DFT results

When Ti2RhAl2 [R3m] is calculated with EV93, the density of states within about 0.2 eV of the Fermi level is 0.872 states/eV per atom. When Ge3S2Se2Te2 [P3m1, no. 156] is calculated with TASK, the density of states within about 0.2 eV of the Fermi level is 0.473 states/eV per atom. We ran DFT (r2SCAN) on K4Na2AsBi [P-6m2] and found that its volume is 35.8 Å³/atom. When CS2 [P42/mnm] is calculated with DFT (LDA), the volume is 23.0 Å³/atom. When YbTlS2 [P63/mmc, no. 194] (cell parameters taken from CsYbS2) is calculated with DD-PBE0 (remark: 4f levels left out), the calculated band gap is 1.85 eV. When MnCdS2 [P-4m2] is calculated with r2SCAN+rVV10 (remark: not the ground state), the density is 4.625 g/cm³, the mean distance to the nearest neighbour is 2.547 Å, the lattice constant a is 4.496 Å, the lattice constant c is 4.110 Å and the mean distance from the Cd site to its 4 nearest neighbours is 2.547 Å. We ran MACE-MPA-0 (machine-learned potential) on InS [Pnnm, no. 58] and found that its volume is 24.9 Å³/atom. Experimentally, it has a volume of 23.29 Å³/atom (diffraction). When La2AgGa [Fm-3m] (on the lattice of La2AgSi) is calculated with hybrid DFT (HSE06), the elastic constant C44 is 32.26 GPa, the Poisson's ratio (Hill average) is 0.333, the longitudinal speed of sound in a polycrystal is 3.636 km/s, the transverse speed of sound in a polycrystal is 1.818 km/s and the elastic Debye temperature is 203.3 K. When SnInCsF6 [P312, no. 149] is calculated with hybrid DFT (HSE06), the volume is 23.9 Å³/atom. When Cu3Au-type Ir3Hf (at 2 GPa) is calculated with HISS+SOC, the bulk modulus is 330 GPa. In experiments on Ir3Hf (Pm-3m), the bulk modulus is 279 GPa (powder, high-pressure X-ray diffraction). When RuW2Ta3 [Cmmm, no. 65] is calculated with PET-OMat-S (machine-learned potential), the lowest optical phonon at the zone centre (negative if imaginary) is 108.4 cm⁻¹. When Sn2Pd5Ag5 [Pmmm, no. 47] is calculated with MS-B86bl, the density of states within about 0.4 eV of the Fermi level is 0.370 states/eV per atom. We ran HISS on BaSrZnLaTe4 [P2/m] and found that its density of states within about 0.2 eV of the Fermi level is 0.473 states/eV per atom. When CrMgRbF6 [P312, no. 149] is calculated with DFT (r2SCAN), the bulk modulus is 42 GPa. When Ti2Hf3Se7Te3 [P3m1, no. 156] (cell parameters taken from Hf3Zr2Se7Te3) is calculated with HSE06+D3(BJ), the calculated band gap is 0.00 eV. When CuBaSbTe3 [P21/m, no. 11] is calculated with MACE-MPA-0 (machine-learned potential), the energy of formation is -0.66 eV/atom.